Computed values

* CsCl-type MgY: PET-OMAD-S (machine-learned potential) (remark: without LO-TO splitting) ω_max(Γ) 224 cm^-1
* antifluorite Na2Te: DFT-r2SCAN volume per atom 32.2 Å³ per atom; vs measured: volume 32.42 Å³/atom (diffraction)
* IrNi in P-3m1: DFT-r2SCAN computed E_gap 0.00 eV
* Ni2LaSi2 in #139: DFT-r2SCAN volume per atom 16.2 Å³ per atom
* ordered Cd0.5Zn0.5S in #115: DFT-PBE computed Eg (direct) 1.516 eV
* MgKAs in #129: DFT-PBE (remark: doubtful) hole effective mass (harmonic mean over directions) 0.657 m0
* zinc-blende ZnSe in F-43m: DFT (LDA) volume per atom 21.5 Å³ per atom; vs measured: volume 22.55 Å³/atom (diffraction)
* PdK2Br4 in #123, uniaxial strain ε = +1% along [001]: DFT-r2SCAN cell parameter a 7.430 Å, unit-cell parameter c 4.337 Å, density 3.497 g cm⁻³, mean nearest-neighbor separation 2.731 Å, minimum distance from Br to its nearest neighbors 2.459 Å, longest Br bond length in the first coordination shell 2.459 Å; vs measured: unstrained PdK2Br4 (P4/mmm): a = 7.409, c = 4.309 Å (diffraction), density 3.559 g/cm³